Computed values

We ran LDA on tetragonal SrCoZnGa<sub>2</sub> in P4/mmm and found that its volume is 18.6 Å³/atom.

We ran EAM (force field) on rhombohedral CoAu<sub>6</sub> in R-3m and found that its volume is 16.2 Å³/atom.

When SbAl4PAs4 in Imm2 (at 8 GPa) is calculated with r²SCAN, the volume is 22.0 Å³/atom.

We ran rVV10 on orthorhombic Mo<sub>2</sub>ZrSnS<sub>8</sub> in Amm2 and found that its volume is 21.0 Å³/atom.

When Sr2Pt6Si in C2/m (+1.5% uniaxial strain along [100]) is calculated with PBEsol, the volume is 18.3 Å³/atom.

When trigonal Ti<sub>2</sub>SnPtS<sub>8</sub> in P3m1 ((0001) in-plane biaxial strain of -1.6%) is calculated with rev-vdW-DF2, the volume is 19.8 Å³/atom.

When CsCl-type cobalt monoaluminide is calculated with SevenNet-0 (machine-learned potential), the volume is 11.6 Å³/atom.

When NbFeGa5 in P4/mmm is calculated with SOGGA, the volume is 14.9 Å³/atom.

We ran r²SCAN on tetragonal Sn<sub>8</sub>GePb<sub>7</sub> in P-4 and found that its volume is 37.4 Å³/atom.

We ran PET-OMAD-S (machine-learned potential) on PbZn3Se4 in R3m and found that its volume is 25.5 Å³/atom.

In experiments on SnSe (Fm-3m), the volume is 27.27 Å³/atom (diffraction). When SnSe in I4/mmm is calculated with TM, the volume is 27.8 Å³/atom.

When tetragonal ZrCd<sub>2</sub> in I4<sub>1</sub>/amd ((001) in-plane biaxial strain of -0.75%) is calculated with PET-OMAD-S (machine-learned potential), the volume is 20.5 Å³/atom.